La4LuZr3Bi2Sb2 (C2) was studied in PET-OMat-S (machine-learned potential), where its frequency of the lowest Γ-point optical mode (negative values denote imaginary frequencies) equals 48.15 cm⁻¹.
Al4BP5 (R3m, no. 160) was studied in r2SCAN+SOC, where its formation energy from the elements equals -0.52 eV/atom.
Nb5LaK2O15 (P4/mbm, no. 127) (-1.2% biaxial strain in the (001) plane) was studied in HSE06, where its calculated band-gap energy equals 3.30 eV.
Within GGA-PBEsol, Sc6MoO12 (R-3) (remark: doubtful) is found to have an electron effective mass m* of 4.04 m0.
Within TM, Rh8Ge (I4/mmm, no. 139) is found to have a density of states within about 0.2 eV of the Fermi energy of 1.490 states/eV per atom.
GePbC (I4_1md, no. 109) was studied in PET-MAD-S 1.6 (machine-learned potential), where its formation energy from the elements equals 0.94 eV/atom.
Within GGA-PBEsol, CdTa2O6 (cadmium metatantalate) (C2/m, no. 12) is found to have a formation energy from the elements of -2.53 eV/atom.
Within GGA-PBEsol, hexagonal zinc telluride (P6_3mc, no. 186) is found to have a ρ of 5.732 g/cm3, a ⟨dNN⟩ of 2.627 Å, an a of 4.280 Å, a unit-cell parameter c of 7.047 Å and an average distance from the Zn site to its 4 nearest neighbors of 2.628 Å. When it is measured, a = 4.27, c = 6.99 Å (diffraction). When ZnTe (zincblende, F-43m) is measured, the density is 5.65 g/cm³ (300 K).
Within HSE06+D3, Sn2ZrS4Se2 (Cm, no. 8) is found to have a calculated smallest direct gap of 1.919 eV and a hole effective mass mh* harmonically averaged over directions of 0.439 m0.
CsKCa2Sb2 (P4mm) (on the lattice of CsKCa2Bi2) was studied in HSE06, where its ⟨dNN⟩ equals 3.441 Å and its average distance from the Sb site to its 4 nearest neighbors equals 3.202 Å.
Au4Hf (I4/mmm, no. 139) was studied in AM05, where its density of states within about 0.2 eV of the Fermi energy equals 0.441 states/eV per atom.
Cd4MgHgSe4Te2 (Pmm2) was studied in HSE06, where its a equals 4.437 Å, its lattice parameter b equals 4.443 Å, its unit-cell parameter c equals 18.68 Å, its ρ equals 5.616 g/cm3, its ⟨dNN⟩ equals 2.684 Å and its smallest first-neighbour distance of cadmium equals 2.672 Å.